Q: What does rVV10 give for C24H16F4I2N2 [#2] (-1.2% uniaxial strain along [010])?
A: The volume is 11.1 Å³ per atom.
When unstrained C24H16F4I2N2 (P-1) is measured, the volume is 11.66 Å³/atom (173 K, diffraction).

Task: estimate the GGA-PBEsol result for Zr2TiMoN4 [#10] (-1.5% biaxial strain in the (100) plane).
Answer: volume 10.5 Å³ per atom

Q: What does r²SCAN+rVV10 give for RuCo2PtRh2Al6 [Pmm2]?
A: The volume is 12.7 Å³ per atom.

Q: What does GGA-PBEsol give for Au3AgIn3Sb2 [I-4m2] (-3% biaxial strain in the (110) plane)?
A: The volume is 23.1 Å³ per atom.

Task: estimate the HISS result for Sc3UCo6Ge2 [#156].
Answer: volume 13.7 Å³ per atom

Q: What does r²SCAN give for Pd2PtNi3 [#166]?
A: The volume is 13.2 Å³ per atom.

Task: estimate the r²SCAN result for Zn4SiGe3O12 [Cm].
Answer: volume 13.0 Å³ per atom

Task: estimate the GGA-PBEsol result for Mg2ZnSnSe4 [#25].
Answer: volume 21.5 Å³ per atom

Q: What does GGA-PBEsol give for Al4B3P3As4 [#160] (-0.75% uniaxial strain along [0001])?
A: The volume is 17.8 Å³ per atom.

Task: estimate the WC result for La2CrRu3P4 [P-4m2].
Answer: volume 16.6 Å³ per atom

Task: estimate the SevenNet-0 (machine-learned potential) result for CaLi [#221].
Answer: volume 31.3 Å³ per atom

Task: estimate the r²SCAN result for TiAgBr6 [#2].
Answer: volume 31.4 Å³ per atom

Q: What does TM give for RbClF [#139]?
A: The volume is 24.0 Å³ per atom.

Q: What does r²SCAN give for In3Al2NSb4 [#5]?
A: The volume is 27.3 Å³ per atom.

Task: estimate the MACE-MPA-0 (machine-learned potential) result for MoCo2IrSi5 [#8].
Answer: volume 14.4 Å³ per atom

Q: What does r²SCAN give for Cu9Zn2 [#12]?
A: The volume is 11.8 Å³ per atom.

Task: estimate the r²SCAN result for Zr4Co2NiZn [#166].
Answer: volume 16.6 Å³ per atom

Q: What does rev-vdW-DF2 give for boron monophosphide [#194] (+0.75% biaxial strain in the (0001) plane)?
A: The volume is 17.5 Å³ per atom.
In the lab, unstrained BP (F-43m) shows a volume of 11.68 Å³/atom (diffraction).

Task: estimate the GGA-PBEsol result for Cd3Mg3Se2Te4 [#8].
Answer: volume 31.6 Å³ per atom

Q: What does GGA-PBEsol give for Fe6CN2 [#162] (at 15 GPa)?
A: The volume is 8.6 Å³ per atom.

Task: estimate the GGA-PBEsol result for Rh4Co4Hg4Al3Ga [#215] (at 3 GPa).
Answer: volume 14.0 Å³ per atom

Task: estimate the GGA-PBEsol result for HgZnSSe [R3m] (-1.5% biaxial strain in the (0001) plane).
Answer: volume 23.4 Å³ per atom

Task: estimate the GGA-PBEsol result for Ta2MnPd9 [#139] (+2.4% uniaxial strain along [100]) (remark: not the ground state).
Answer: volume 14.9 Å³ per atom

Task: estimate the GGA-PBEsol result for dicobalt triselenide [#148].
Answer: volume 16.1 Å³ per atom